HgLi3 (Fm-3m): calculated and measured properties

Lattice constant a. Experiment gives 6.561 Å (BiF3 type (D03)), 6.548 Å (cubic, cell of 16 atoms) and 6.55 Å (DO_3). Calculations give 6.532 Å with DFT-PBE and 6.49 Å with DFT-PBEsol.

Volume. Experiment gives 17.65 Å³/atom (diffraction). Calculations give 16.95 Å³/atom with revPBE, 17.2 Å³/atom with DFT-r2SCAN, 17.5 Å³/atom with DFT-PBE, 17.09 Å³/atom with DFT-PBEsol, 16.78 Å³/atom with PET-OMAD-S (machine-learned potential), 17.66 Å³/atom with MACE-MPA-0 (machine-learned potential), 17.63 Å³/atom with SevenNet-l3i5 (machine-learned potential), 17.38 Å³/atom with PET-OMat-S (machine-learned potential), 17.04 Å³/atom with MS2, 16.12 Å³/atom with PBE+D3(BJ) and 16.66 Å³/atom with PW91.